DFT results

According to DFT-r2SCAN, Tl2Se (P-3m1) (on the lattice of In2Se) (remark: doubtful) has a ⟨vF⟩ of 8.225 10⁵ m/s.
According to PET-OMAD-S (machine-learned potential), intermetallic BaLaAg₂Zn₂ (P3̄m1) has a Voigt–Reuss–Hill shear modulus of 14.05 GPa, an E_VRH of 38.06 GPa, a C11 of 74.38 GPa, a C12 of 39.73 GPa, a C13 of 30.05 GPa and a C33 of 53.16 GPa.
At the DFT-r2SCAN level, intermetallic SrY₃Zn₂ (P4/mmm) shows a ΔHf of -0.2 eV/atom.
As measured, ZrCl4 (P2/c) has a volume of 27.82 Å³/atom (diffraction). At the PET-OMAD-S+D3(BJ) (machine-learned potential) level, the zirconium chloride ZrCl₄ (I4̄2m) shows a V/N of 29 Å^3/atom.
At the DFT-PBEsol level, V3CrB8 (P6/mmm) shows a V/N of 8 Å^3/atom.
According to DFT-r2SCAN, the barium magnesium oxide BaMg₂O₃ (Immm) has an a of 3.592 angstrom, a b-axis lattice constant of 4.175 angstrom, a lattice parameter c of 10.58 angstrom, a mass density of 4.896 g/cm^3, an average distance from each atom to its closest neighbor of 2.152 angstrom and a shortest bond length from Mg to its first coordination sphere of 2.022 angstrom.
At the DFT-HSE06 level, LaGaCO (R3̄m) shows a calculated energy gap of 1.7 eV.
According to r2SCAN+D3(BJ), LaAuSTe (R3̄m) has a V/N of 28 Å^3/atom.
At the DFT-HSE06 level, In₃N₂P (P3m1) (uniaxial strain ∥ [112̄0]: +1%) shows a calculated energy gap of 0.0 eV.
According to HSEsol, TmSc₂O₄I (P4/mmm) has a total magnetic moment per atom of 0.2 μ_B/atom.
According to TASK, LiY₂C₃O₉F (P6̄m2) has an average electron effective mass of 1.88 m₀.
According to DFT-PBEsol, Al₂NP (P3m1) (+1.6% biaxial (112̄0) strain at constant perpendicular cell length) has a calculated energy gap of 0.0 eV.